DFT results

According to HISS, EuZn2GaSi (space group I4mm) has a cell volume per atom of 19 Å³/atom. At the r²SCAN+D3(BJ) level, β-gallium(II) sulfide ([1-100], [11-20] shear strain component = +3.38%) shows a lowest ω_opt(Γ) (< 0 if imaginary) of 20.50 cm-1. At the rVV10 level, MgBe3C8 (space group Immm, #71) shows an electron band mass of 0.37 m₀. At the r²SCANh level, CsCl2 (space group I4/mmm, #139) (-1% uniaxial strain parallel to [100]) shows a calculated minimum direct band gap of 3.287 eV. At the N12 level, PbSn2Te3 (space group P-3m1, #164) shows a cell volume per atom of 32 Å³/atom. At the WC level, Mn2AuGe (space group P4/mmm, #123) (remark: doubtful: the result may owe much to the strain of another method's geometry) shows a net spin moment of 1.8 μB/atom. According to GGA-PBEsol, RuIn3 (space group P42/mnm) (+1.2% biaxial strain in the (110) plane) has a lowest ω_opt(Γ) (< 0 if imaginary) of 46.14 cm-1, a directionally averaged lattice thermal conductivity κL at 300 K of 3.695 W/m·K, a κ_lat ⊥ c at 300 K of 3.954 W/m·K, a lattice thermal conductivity in the c direction at 300 K of 3.176 W/m·K and a κl,avg (300 K, no isotope scattering) of 3.707 W/m·K. Experiment gives unstrained RuIn3 (P42/mnm) a thermal conductivity of 2 W/(m K) (polycrystal, 290 K, steady state). Experiment gives unstrained RuIn3 (P42/mnm) a thermal conductivity of 5.5 W/(m K) (300 K, less the electrons' part, lattice part). According to PET-MAD-S 1.6 (machine-learned potential), Ba3Lu2O7 (space group I4/mmm) (at 3 GPa) has a cell volume per atom of 16 Å³/atom.